{"formula": "Ba₃SrTa₂O₉ (barium strontium tantalum oxide)", "sg": "P3̄m1, #164", "case": "under biaxial strain of +1.2% in the (101̄0) plane", "xc": "DFT (r2SCAN)", "frequency of the lowest Γ-point optical mode (negative values denote imaginary frequencies) [cm⁻¹]": -85.73}
{"formula": "K3RbIn2Sb2", "sg": "Pm", "xc": "MACE-MPA-0 (machine-learned potential)", "frequency of the lowest Γ-point optical mode (negative values denote imaginary frequencies) [cm⁻¹]": 39.19}
{"formula": "Pt₃Au₂ intermetallic", "sg": "P3̄m1, #164", "xc": "EAM (force field)", "frequency of the lowest Γ-point optical mode (negative values denote imaginary frequencies) [cm⁻¹]": 28.18}
{"formula": "CaLaAu₂As₂ (calcium lanthanum gold arsenide)", "sg": "P3̄m1, #164", "xc": "SevenNet-0 (machine-learned potential)", "frequency of the lowest Γ-point optical mode (negative values denote imaginary frequencies) [cm⁻¹]": 44.46}
{"formula": "AgCu", "sg": "P4/mmm", "xc": "DFT (PBEsol)", "frequency of the lowest Γ-point optical mode (negative values denote imaginary frequencies) [cm⁻¹]": 150.8}
{"formula": "MgZn₂S₃ (magnesium zinc sulfide)", "sg": "I4̄m2, #119", "xc": "DFT (PBEsol)", "frequency of the lowest Γ-point optical mode (negative values denote imaginary frequencies) [cm⁻¹]": 84.65, "average κL at room temperature [W/m-K]": 15.87, "κL perpendicular to c at room temperature [W/m-K]": 17.64, "lattice thermal conductivity (κxx + κyy + κzz)/3 at room temperature with one isotope per element [W/m-K]": 16.48}
{"formula": "Pt₂Si (platinum silicide)", "sg": "I4/mmm, #139", "case": "+2% uniaxial deformation along [001], cell otherwise fixed", "xc": "DFT (r2SCAN)", "frequency of the lowest Γ-point optical mode (negative values denote imaginary frequencies) [cm⁻¹]": 123.2, "e-ph resistivity at room temperature (I ∥ ab) [uOhm cm]": 4.873, "300 K lattice-scattering resistivity along c [uOhm cm]": 3.614, "dimensionless electron–phonon coupling λel-ph": 0.256, "electronic mean free path ℓ at room temperature [nm]": 33.36, "measured": "Pt2Si (I4/mmm): resistivity 35.2 μΩ cm (film, 295 K, four-point probe)"}
{"formula": "HgNa₂S₄Si", "sg": "I4̄2m, #121", "case": "-4.5% uniaxial deformation along [110], cell otherwise fixed", "xc": "PET-OMAD-S (machine-learned potential)", "frequency of the lowest Γ-point optical mode (negative values denote imaginary frequencies) [cm⁻¹]": 17.28}
{"formula": "W₂Ni₄Al₃Ge₃ (tungsten nickel aluminum germanide)", "sg": "I4/mmm, #139", "xc": "DFT (r2SCAN)", "frequency of the lowest Γ-point optical mode (negative values denote imaginary frequencies) [cm⁻¹]": -41.59}
{"formula": "LiYPtSi (lithium yttrium platinum silicide)", "sg": "F4̄3m, #216", "xc": "DFT-LDA", "frequency of the lowest Γ-point optical mode (negative values denote imaginary frequencies) [cm⁻¹]": 147.9}
{"formula": "TiZnBi intermetallic", "sg": "I4/mmm, #139", "case": "+5.4% [110]/[001] shear strain", "xc": "DFT (PBEsol)", "frequency of the lowest Γ-point optical mode (negative values denote imaginary frequencies) [cm⁻¹]": 66.51}
{"formula": "FeCo₂Zn intermetallic", "sg": "Fm3̄m, #225", "xc": "PET-OMat-S (machine-learned potential)", "frequency of the lowest Γ-point optical mode (negative values denote imaginary frequencies) [cm⁻¹]": 201.4}
{"formula": "CaFe2As2", "sg": "P-3m1", "xc": "PET-OMat-S (machine-learned potential)", "remark": "not the ground state", "frequency of the lowest Γ-point optical mode (negative values denote imaginary frequencies) [cm⁻¹]": 96.13}
{"formula": "Li5PTe", "sg": "P4/mmm", "xc": "DFT (r2SCAN)", "frequency of the lowest Γ-point optical mode (negative values denote imaginary frequencies) [cm⁻¹]": 58.67, "⟨ε∞⟩": 5.990, "static refractive index n(0) averaged over directions": 2.447, "optical birefringence (extraordinary minus ordinary)": 0.033}
{"formula": "Ba₂BiCaNa₃P₂", "sg": "Amm2, #38", "xc": "PET-MAD-S 1.6 (machine-learned potential)", "frequency of the lowest Γ-point optical mode (negative values denote imaginary frequencies) [cm⁻¹]": 62.03}
{"formula": "NaLiV₂S₄ (sodium lithium vanadium sulfide)", "sg": "P3̄m1, #164", "case": "with the lattice vectors of NaLiTa₂S₄", "xc": "DFT (PBEsol)", "frequency of the lowest Γ-point optical mode (negative values denote imaginary frequencies) [cm⁻¹]": 55.78}
{"formula": "Fe2AlSi", "sg": "P4/mmm", "xc": "MACE-MPA-0 (machine-learned potential)", "frequency of the lowest Γ-point optical mode (negative values denote imaginary frequencies) [cm⁻¹]": 191.7}
{"formula": "MnB₂ (manganese boride)", "sg": "P6₃/mmc, #194", "xc": "DFT (r2SCAN)", "frequency of the lowest Γ-point optical mode (negative values denote imaginary frequencies) [cm⁻¹]": 142.3}
{"formula": "AlAsGaIn₂P₃", "sg": "Cm, #8", "case": "with the lattice vectors of In₂GaAlP₃Sb", "xc": "DFT (PBEsol)", "frequency of the lowest Γ-point optical mode (negative values denote imaginary frequencies) [cm⁻¹]": 66.25}
{"formula": "As₂Ga₃In₂N₃", "sg": "R3m, #160", "xc": "MACE-MPA-0 (machine-learned potential)", "frequency of the lowest Γ-point optical mode (negative values denote imaginary frequencies) [cm⁻¹]": 27.12}
{"formula": "stannite Cu₂Se₄SnZn", "case": "[110] axis strained uniaxially by -2.4%", "xc": "DFT (r2SCAN)", "frequency of the lowest Γ-point optical mode (negative values denote imaginary frequencies) [cm⁻¹]": 58.66}
{"formula": "MgBeZn₂Te₄ (magnesium beryllium zinc telluride)", "sg": "P3m1, #156", "xc": "DFT (r2SCAN)", "frequency of the lowest Γ-point optical mode (negative values denote imaginary frequencies) [cm⁻¹]": 33.91, "⟨ε∞⟩": 6.721, "static refractive index n(0) averaged over directions": 2.592, "optical birefringence (extraordinary minus ordinary)": 0.004}
{"formula": "ordered In₀.₇₅Ga₀.₂₅P", "sg": "R3m, #160", "xc": "DFT (PBEsol)", "frequency of the lowest Γ-point optical mode (negative values denote imaginary frequencies) [cm⁻¹]": 44.48, "average κL at room temperature [W/m-K]": 33.09, "κL perpendicular to c at room temperature [W/m-K]": 33.40, "κph ∥ c at room temperature [W/m-K]": 32.48, "lattice thermal conductivity (κxx + κyy + κzz)/3 at room temperature with one isotope per element [W/m-K]": 33.52}
{"formula": "Hg₄MgSTe₄", "sg": "I4̄m2, #119", "case": "under biaxial strain of +0.75% in the (001) plane", "xc": "MACE-MPA-0 (machine-learned potential)", "frequency of the lowest Γ-point optical mode (negative values denote imaginary frequencies) [cm⁻¹]": 20.85}